Formula  Space group  System  Method  Remark  Ionisation energy [eV]  expt.
KO4Cl  -  slab model of the (001) surface, ≈7 Å thick, O → Se substitution at the outermost O sites  RPBE  -  5.65  -
ZnMgO2(11-20)  No. 166  7.6 Å thick layer  PBE+D3(BJ)  -  4.54  -
rocksalt MgS(001)  No. 225  15.5 Å thick layer  SCAN  -  5.77  -
AlGa2P3(100)  No. 119  5.8 Å thick layer  DFT (PBEsol)  -  5.50  -
rutile TiO2(100)  No. 136  11.5 Å thick layer  PBE+U  -  7.59  TiO2 (P42/mnm): ionisation energy = 8 eV ((110) face)
BiCdS2Cl(001)  No. 62  18.8 Å thick layer  DFT (PBEsol)  -  5.05  -
half-Heusler CoTiSb(110)  -  12.5 Å thick layer  WC  -  4.38  -
LiI  Fm-3m  (001) surface, 14.8 Å film  LAK  -  6.29  LiI (Fm-3m): ionisation energy = 7.3 eV (photoemission threshold)
Sc2Sb2Se3Te3  -  atomically thin sheet  DFT (PBEsol)  doubtful  5.36  -
ZnHg3Cd2Te6(010)  No. 8  13.5 Å thick layer  WC  -  5.01  -
Al2O3(11-20)  No. 148  4.8 Å thick layer  HSE06@PBE  -  8.27  -
HgTe  -  slab model of the (110) surface, ≈7 Å thick, Te → S substitution at the outermost Te sites  DFT (PBEsol)  -  5.64  -
Zn6As3BrCl2(10-10)  No. 157  12.3 Å thick layer  DFT (PBEsol)  -  4.89  -
monoclinic InSe  -  atomically thin sheet, layer count 2  PBE+D3(BJ)  -  5.45  -
CrCl3  -  atomically thin sheet  MS2  -  7.29  -
PtPdS2(110)  No. 25  9.0 Å thick layer  DFT (PBEsol)  -  5.47  -